DFT (PBE) predicts that the (100) face of TaRuN (No. 129) (4.5 Å thick film) has a density of states N(E) averaged over approximately E_F ± 0.2 eV of 0.870 states/eV per atom.
DFT (PBE) gives gallium incorporated on the mercury sublattice in Mg5Hg3 (No. 193) (1/12 substitution) a unit-cell parameter a of 8.355 angstrom, a c-axis length of 5.826 angstrom, an average distance from the impurity site to the 11 nearest atoms of 3.043 angstrom and an atomic volume change ΔΩ/Ω_0 of -0.604 %.
DFT (PBEsol) gives the (0001) face of MoSnSi (No. 153) (9.3 Å thick film) a surface energy σ of 1.4 J/m².
PET-OMat-S+D3(BJ) (machine-learned potential) gives a neutral native molybdenum interstitial in Mo4SSe7 (No. 6) (24-atom cell, chemical potentials of the pure elements) a formation enthalpy of 1.8 eV.
DFT (PBE) gives a neutral vacant beryllium site in KBe2BO3F2 (No. 155) (36-atom cell, chemical potentials of the pure elements) a formation enthalpy of 10.0 eV.
DFT (PBE) gives a neutral vacant nitrogen site in Ge3N4 (germanium nitride) (No. 220) (28-atom supercell) a cell spin magnetic moment of 0.925 μ_B and a highest spin moment of any atom of 0.105 μ_B.
HSEsol gives the (100) face of SiGe (No. 51) (d_slab = 7.9 Å, hydrogen termination) an ionization potential (IP) of 5.0 eV.
rev-vdW-DF2 predicts that an atomically thin sheet of Sb4S3Se3 (No. 26) (2L) has a calculated energy band gap of 0.8 eV. In experiments on Sb4S3Se3 (alloy, Pnma), the band gap is 1.33 eV (nanostructure, optical absorption).
DFT (PBEsol) gives silver incorporated on the zinc sublattice (site 5 of 5) in Mg3Zn5O8 (No. 156) (1/15 substitution) a unit-cell parameter a of 3.270 angstrom, a c-axis length of 20.72 angstrom, an average distance from the impurity site to the 4 nearest atoms of 2.213 angstrom and an atomic volume change ΔΩ/Ω_0 of 1.108 %.
DFT (PBEsol) predicts that PrAg2Si2 (No. 139) has a density of states N(E) averaged over approximately E_F ± 0.2 eV of 2.836 states/eV per atom, a spin polarization around the Fermi energy of 90.27 % and a highest spin moment of any atom of 2.067 μ_B.
revPBE predicts that an atomically thin sheet of orthorhombic germanium monosulfide (2L) has an ionization potential (IP) of 4.8 eV. When GeS (orthorhombic (GeS-type, Pnma)) is measured, the ionisation energy is 5.7 eV (photoemission).
DFT (PBEsol) gives a neutral tungsten antisite on the zinc site in cubic double perovskite barium zinc tungstate (40-atom supercell) a cell spin magnetic moment of 1.998 μ_B.
DFT (r2SCAN) predicts that PbSiGe2 (No. 156) has a calculated energy band gap of 0.0 eV.
PBE+D4 gives SrCu2N2 (No. 10) a density of states N(E) averaged over approximately E_F ± 0.2 eV of 0.690 states/eV per atom.
PET-MAD-S 1.6 (machine-learned potential) predicts that TiAg3 (Imm2) (remark: doubtful: the cell and its end members may not have kept one structure) has a mixing energy relative to Ti and Ag in the P63/mmc structure of 140.1 meV/atom.
DFT (PBE) gives Cd substituting for In in InGaAl2O6 (R3) (1 in 4) a cell spin magnetic moment of 1 μ_B and a highest spin moment of any atom of 0.107 μ_B.
DFT (LDA) gives α-yttrium trialuminide a density of states N(E) averaged over approximately E_F ± 0.4 eV of 0.324 states/eV per atom.
DFT (LDA) predicts that germanium incorporated on the silicon sublattice (next to 6 Ni, 1 Pt and 6 Si) in PtNi3Si4 (No. 146) (12.5% Ge doping) has a density of states N(E) averaged over approximately E_F ± 0.4 eV of 0.380 states/eV per atom.
TPSS predicts that the (110) face of zinc-blende ZnO (8.0 Å thick film) has an ionization potential (IP) of 5.8 eV. When ZnO (P63mc) is measured, the ionisation energy is 7.82 eV (photoemission threshold).
DFT (PBEsol) gives Li3GdAg4 (No. 229) a D_calc of 6.832 g/cc, a mean nearest-neighbour (NN) spacing of 2.887 angstrom, a unit-cell parameter a of 6.667 angstrom, an average nearest-neighbor distance around Gd (CN = 8) of 2.887 angstrom and an average nearest-neighbor distance around Li (CN = 8) of 2.887 angstrom.
DFT (PBEsol) gives the (100) face of D0a NbNi3 (4.2 Å thick film) a workfunction of 4.9 eV.
PET-OMAD-S (machine-learned potential) gives orthorhombic magnesium germanium nitride an average volume per atom of 12 A^3/atom.
DFT (PBEsol) gives HfFePb (P-62m) an average volume per atom of 18 A^3/atom.
PW91 predicts that nickel incorporated on the copper sublattice (site 1 of 2) in CaCu2SnSe4 (No. 82) (1/8 substitution) has a cell spin magnetic moment of 1.074 μ_B and a highest spin moment of any atom of 0.763 μ_B.